YbAuGe (P6₃/mmc)
functional: r²SCAN
mean atomic volume: 21.1 Å³/atom
experiment: YbAuGe (Pnma): volume = 20.48 Å³/atom (diffraction)

Mg₂Sc₃SbO₉ (P3)
functional: r²SCAN
mean atomic volume: 11.3 Å³/atom

Mo₂CrB₆ (P6/mmm)
functional: r²SCAN
mean atomic volume: 8.5 Å³/atom

lutetium oxide iodide (P4/nmm)
functional: GGA-PBE
mean atomic volume: 25.9 Å³/atom
experiment: volume = 22.80 Å³/atom (293 K, diffraction)

iron(III) oxyfluoride (Pmn2₁)
functional: GGA-PBE
mean atomic volume: 11.2 Å³/atom

NaMgCrF6 (C2)
functional: r2SCAN+U
mean atomic volume: 12.3 Å³/atom

La₂MnPdO₆ (P2₁/c)
functional: r2SCAN+U
mean atomic volume: 12.6 Å³/atom

TlAuI4 (C2/c)
functional: r2SCAN+rVV10
mean atomic volume: 38.1 Å³/atom

CaTcO₄ (I4₁/a)
functional: r²SCAN
mean atomic volume: 12.9 Å³/atom

potassium lanthanum double tungstate (I-4)
functional: r²SCAN
mean atomic volume: 14.8 Å³/atom

Cs2V2F11 (I4/mmm)
functional: r2SCAN+U
mean atomic volume: 19.9 Å³/atom

CoVO₃(PO₄) (P2₁)
functional: r2SCAN+U
mean atomic volume: 12.7 Å³/atom